We ran r2SCAN meta-GGA on Ga2Si2O7 (space group C2/m) and found that its lattice constant a is 6.263 Å, its lattice constant b is 8.101 Å, its lattice constant c is 4.669 Å, its density is 4.459 g/cm³, its mean distance to the nearest neighbour is 1.676 Å and its β of the conventional cell is 104.7 °. When MgCd4Zn2Te7 (space group Imm2) (-1% uniaxial strain along [100]) is calculated with r2SCAN meta-GGA, the lattice constant a is 4.478 Å, the lattice constant b is 4.527 Å, the lattice constant c is 45.45 Å, the density is 5.399 g/cm³, the mean distance to the nearest neighbour is 2.754 Å and the shortest distance from Zn to its first shell of neighbours is 2.674 Å. When CsRbPdSe2 (space group C2/m) (C2/m order with 71% unlike pairs) is calculated with HSE06 hybrid DFT, the lattice constant a is 11.16 Å, the lattice constant b is 7.816 Å, the lattice constant c is 7.662 Å, the density is 5.104 g/cm³ and the mean distance to the nearest neighbour is 2.935 Å. When Co3RuNi4Si4 (space group P-1) (-2% biaxial strain in the (100) plane) is calculated with r2SCAN meta-GGA, the lattice constant a is 6.336 Å, the lattice constant b is 6.159 Å, the lattice constant c is 7.713 Å, the density is 8.097 g/cm³, the mean distance to the nearest neighbour is 2.272 Å and the shortest distance from Si to its first shell of neighbours is 2.242 Å. We ran r2SCAN meta-GGA on Pb2SnS3 (space group Amm2) and found that its lattice constant a is 12.61 Å, its lattice constant b is 4.139 Å, its lattice constant c is 11.90 Å, its density is 6.727 g/cm³ and its mean distance to the nearest neighbour is 2.648 Å. When Nb5Pd2 (space group I4/mmm) is calculated with r2SCAN meta-GGA, the lattice constant a is 3.302 Å, the lattice constant c is 22.02 Å, the density is 9.370 g/cm³ and the mean distance to the nearest neighbour is 2.777 Å. When Pd5Ni (space group P-62m) is calculated with DFT (PBEsol), the lattice constant a is 4.674 Å, the lattice constant c is 4.454 Å, the density is 11.64 g/cm³ and the mean distance to the nearest neighbour is 2.675 Å. We ran DFT (PBEsol) on Zn2Ni12CuAg (space group Cmmm) and found that its lattice constant a is 6.995 Å, its lattice constant b is 10.10 Å, its lattice constant c is 5.026 Å, its density is 9.409 g/cm³, its mean distance to the nearest neighbour is 2.437 Å and its shortest distance from Ni to its first shell of neighbours is 2.406 Å. We ran r2SCAN meta-GGA on BaCaCuZn4Ge3 (space group P-4m2) ((001) biaxial strain, ε = -3%) and found that its lattice constant a is 4.147 Å, its lattice constant c is 22.18 Å, its density is 6.270 g/cm³, its mean distance to the nearest neighbour is 2.645 Å, its shortest distance from Zn to its first shell of neighbours is 2.449 Å and its longest distance from Zn to its first shell of neighbours is 2.849 Å. When NbGe2 (space group I4/mmm) (-1.5% biaxial strain in the (001) plane) is calculated with r2SCAN meta-GGA, the lattice constant a is 3.336 Å, the lattice constant c is 8.564 Å, the density is 8.299 g/cm³, the mean distance to the nearest neighbour is 2.748 Å, the shortest distance from Ge to its first shell of neighbours is 2.748 Å and the longest distance from Ge to its first shell of neighbours is 2.873 Å. Experimentally, unstrained NbGe2 (CrSi2 type, P6222) has a density of 8.295 g/cm³ (X-ray density). When Hf2VSe4Te2 (space group C2/m) (3 GPa) is calculated with r2SCAN+D3(BJ), the lattice constant a is 13.90 Å, the lattice constant b is 3.650 Å, the lattice constant c is 8.711 Å, the density is 7.647 g/cm³, the mean distance to the nearest neighbour is 2.629 Å and the shortest distance from Se to its first shell of neighbours is 2.548 Å. When PtPd2Au (space group P4/mmm) (+3% biaxial strain in the (001) plane) is calculated with r2SCAN meta-GGA, the lattice constant a is 2.894 Å, the lattice constant c is 7.537 Å, the density is 15.91 g/cm³, the mean distance to the nearest neighbour is 2.765 Å, the shortest distance from Pd to its first shell of neighbours is 2.747 Å and the longest distance from Pd to its first shell of neighbours is 2.894 Å. When RuO4 (space group C2/c) is calculated with r2SCAN+D3(BJ), the lattice constant a is 9.142 Å, the lattice constant b is 4.307 Å, the lattice constant c is 8.270 Å, the density is 3.768 g/cm³, the mean distance to the nearest neighbour is 1.688 Å and the β of the conventional cell is 116.7 °. In the lab, it shows a density of 3.29 g/cm³ (monoclinic, 298 K). When TaNbCo4Al2 (space group P4/mmm) is calculated with DFT (PBEsol), the lattice constant a is 4.165 Å, the lattice constant c is 5.887 Å, the density is 9.164 g/cm³ and the mean distance to the nearest neighbour is 2.549 Å. We ran DFT (PBEsol) on Fe2S3 (space group R-3) and found that its lattice constant a is 5.674 Å, its lattice constant c is 14.75 Å, its density is 5.036 g/cm³ and its mean distance to the nearest neighbour is 2.186 Å. In the lab, Fe2S3 (phase not stated) shows a density of 4.3 g/cm³ (given as specific gravity). We ran r2SCAN meta-GGA on BaCo2Ga5 (space group Immm) and found that its lattice constant a is 4.086 Å, its lattice constant b is 6.880 Å, its lattice constant c is 10.60 Å, its density is 6.729 g/cm³ and its mean distance to the nearest neighbour is 2.481 Å. We ran r2SCAN meta-GGA on Ni3Si4 (space group C2/m) and found that its lattice constant a is 10.78 Å, its lattice constant b is 3.612 Å, its lattice constant c is 4.633 Å, its density is 5.482 g/cm³, its mean distance to the nearest neighbour is 2.304 Å and its β of the conventional cell is 104.3 °. When TiMn2Pt (space group P4/mmm) (spins parallel) is calculated with DFT (PBEsol), the lattice constant a is 3.747 Å, the lattice constant c is 3.764 Å, the density is 11.09 g/cm³ and the mean distance to the nearest neighbour is 2.649 Å. We ran r2SCAN meta-GGA on Ni3Al5 (space group C2/m) (+1.5% biaxial strain in the (001) plane) and found that its lattice constant a is 10.68 Å, its lattice constant b is 2.850 Å, its lattice constant c is 8.709 Å, its density is 4.907 g/cm³, its mean distance to the nearest neighbour is 2.470 Å and its shortest distance from Ni to its first shell of neighbours is 2.465 Å. When In4Ga2Te3Se3 (space group P3m1) (8 GPa) is calculated with HSE06+D3, the lattice constant a is 3.899 Å, the lattice constant c is 23.54 Å, the density is 6.530 g/cm³, the mean distance to the nearest neighbour is 2.575 Å, the shortest distance from In to its first shell of neighbours is 2.518 Å and the longest distance from In to its first shell of neighbours is 2.718 Å. When UB2C (space group R-3m) is calculated with DFT (PBEsol), the lattice constant a is 6.497 Å, the lattice constant c is 10.53 Å, the density is 10.55 g/cm³ and the mean distance to the nearest neighbour is 1.735 Å. In the lab, it shows a = 6.537, c = 10.784 Å (β, rhombohedral, powder x-ray diffraction). We ran DFT (PBEsol) on MnNiP (space group P4/nmm) and found that its lattice constant a is 3.371 Å, its lattice constant c is 5.810 Å, its density is 7.275 g/cm³ and its mean distance to the nearest neighbour is 2.212 Å. When Co3Pd2 (space group R-3m) (no spin) is calculated with DFT (PBEsol), the lattice constant a is 2.590 Å, the lattice constant c is 30.86 Å, the density is 10.82 g/cm³ and the mean distance to the nearest neighbour is 2.488 Å. We ran r2SCAN meta-GGA on Ag4Hg2Sn2SOTe6 (space group Cm) and found that its lattice constant a is 12.33 Å, its lattice constant b is 8.904 Å, its lattice constant c is 8.906 Å, its density is 6.398 g/cm³, its mean distance to the nearest neighbour is 2.536 Å and its β of the conventional cell is 91.08 °. When B11 TiAu ((110) biaxial strain, ε = -3%) is calculated with r2SCAN meta-GGA, the lattice constant a is 3.311 Å, the lattice constant c is 5.908 Å, the density is 12.57 g/cm³, the mean distance to the nearest neighbour is 2.644 Å, the shortest distance from Ti to its first shell of neighbours is 2.644 Å and the longest distance from Ti to its first shell of neighbours is 3.311 Å. Measurements on unstrained TiAu (TiCu type (B11), P4/nmm) find a = 3.33 Å (room-temperature phase). When TlC4O2F2 (space group P-1) is calculated with r2SCAN meta-GGA, the lattice constant a is 3.655 Å, the lattice constant b is 6.783 Å, the lattice constant c is 10.16 Å, the density is 4.463 g/cm³, the mean distance to the nearest neighbour is 1.483 Å and the shortest distance from Tl to its first shell of neighbours is 2.780 Å. In experiments on it, a = 3.718, b = 6.76, c = 10.202 Å (293 K, X-ray diffraction, on the paper's own axes). When FeNiPt6 (space group I4/mmm) is calculated with r2SCAN meta-GGA, the lattice constant a is 3.887 Å, the lattice constant c is 15.29 Å, the density is 18.47 g/cm³ and the mean distance to the nearest neighbour is 2.654 Å. We ran r2SCAN+D3(BJ) on TaMo3S4Te4 (space group Pm) and found that its lattice constant a is 5.844 Å, its lattice constant b is 3.360 Å, its lattice constant c is 13.56 Å, its density is 6.909 g/cm³, its mean distance to the nearest neighbour is 2.521 Å and its β of the conventional cell is 90.27 °. We ran r2SCAN meta-GGA on V5Ga4 (space group I4/mmm) and found that its lattice constant a is 8.587 Å, its lattice constant c is 3.413 Å, its density is 7.041 g/cm³, its mean distance to the nearest neighbour is 2.582 Å, its shortest distance from V to its first shell of neighbours is 2.555 Å and its longest distance from V to its first shell of neighbours is 2.949 Å. When GaInO3 (space group P2/m) is calculated with DFT (PBEsol), the lattice constant a is 5.034 Å, the lattice constant b is 3.289 Å, the lattice constant c is 10.74 Å, the density is 4.345 g/cm³, the mean distance to the nearest neighbour is 1.864 Å and the β of the conventional cell is 91.90 °. We ran r2SCAN meta-GGA on AgAl2S4 (space group P-42m) ((001) biaxial strain, ε = +1.5%) and found that its lattice constant a is 5.131 Å, its lattice constant c is 5.944 Å, its density is 3.078 g/cm³, its mean distance to the nearest neighbour is 2.305 Å, its shortest distance from Ag to its first shell of neighbours is 2.509 Å and its longest distance from Ag to its first shell of neighbours is 2.509 Å. We ran r2SCAN meta-GGA on Al3Te2Se2 (space group C2/m) (-0.75% biaxial strain in the (100) plane) and found that its lattice constant a is 12.79 Å, its lattice constant b is 3.826 Å, its lattice constant c is 6.770 Å, its density is 5.006 g/cm³, its mean distance to the nearest neighbour is 2.607 Å and its shortest distance from Al to its first shell of neighbours is 2.538 Å.